Sn5Ge7 [C2], neutral antisite germanium on the tin sublattice (Ge_{Sn}) (site 2 of 3), 24 atoms per supercell by r2SCAN meta-GGA => computed HOMO-LUMO energy gap ΔE_HL 0.088 eV
diaboleite (H4Pb2CuO4Cl2) by DFT (PBEsol) => total magnetic moment per atom 0.08 μB per atom
TiMo2WFe8 [P3m1] by EAM (force field) => Hill shear modulus 88.27 GPa, isotropic Young's modulus in the Voigt–Reuss–Hill (VRH) scheme 232.4 GPa, single-crystal elastic constant C11 342.0 GPa, single-crystal elastic constant C12 149.3 GPa, single-crystal elastic constant C13 145.1 GPa, single-crystal elastic constant C33 334.4 GPa
Ga2Al3As5 [Cm], (11-20) surface, 4.0 Å film by DFT-LDA (remark: doubtful: it includes the strain energy of another functional's geometry) => surface energy 0.75 J/m2
scheelite-type barium tungstate [I41/a], strontium at the barium position (Sr_{Ba}), 1 out of 4 by DFT (PBE) => a 5.666 Å, c-axis lattice parameter 12.73 Å, average distance from the impurity site to the 8 nearest atoms 2.715 Å, relative change in volume per atom -3.209 %
Al6GaBP8 [I-4m2], neutral antisite aluminum on the phosphorus sublattice (Al_{P}) (next to 1 B), 32 atoms per supercell by PBE+D4 (remark: doubtful: the moment doesn't fit the electron count, so bands are partly filled on this k-mesh) => net spin magnetization integrated over the cell 0.667 μB, largest local magnetic moment (spin contribution) 0.263 μB
Ag (silver) [R-3m], (10-11) surface, film thickness 12.3 Å by PW91 => WF 4.31 eV [experiment: Ag (phase not stated): work function = 4.46 eV (average of literature values)]
Sn4S7Se [R3m], neutral S interstitial, 24-atom cell by DFT (PBE) => largest displacement of a host atom 1.176 Å
ZrSnS2Se2 [Pm], sheet, 2 layers by HSE06 hybrid DFT => computed bandgap energy 0.44 eV
Mo (molybdenum), (110) surface, film thickness 6.6 Å by PET-OMat-S (machine-learned potential) => surface energy 2.82 J/m2 [experiment: Mo (Im-3m): mean surface energy = 3 J/m²]
InBiSb2Te6, free-standing 2D crystal by DFT (PBE) (remark: doubtful) => ionization energy 5.13 eV
Si (silicon) by DFT (PBEsol) => computed bandgap energy 0.59 eV [experiment: band gap = 1.11 eV (diamond, 298 K)]
Fe2As [P4/nmm], (001) surface, 11.6 Å film by r2SCAN meta-GGA (remark: doubtful) => WF 4.25 eV
LiInTe2 (lithium indium telluride) [P3m1], neutral tellurium vacancy defect (Vac_{Te}) (next to 1 In and 3 Li), 36 atoms per supercell, pure elements as reference by LAK (remark: doubtful: it includes the strain energy of another functional's geometry) => E_f 0.70 eV
Ti2GaAs3 [P-6m2], (11-20) surface, film thickness 7.2 Å by r2SCAN meta-GGA (remark: doubtful: it includes the strain energy of another functional's geometry) => surface energy 0.72 J/m2
ordered Si0.625Ge0.375 [P-43m] by DFT (PBE) => density ρ 3.431 g/cm^3, mean nearest-neighbour distance 2.400 Å, a 5.577 Å, mean Ge–neighbor distance (4 nearest neighbors) 2.425 Å, mean Si–neighbor distance (4 nearest neighbors) 2.409 Å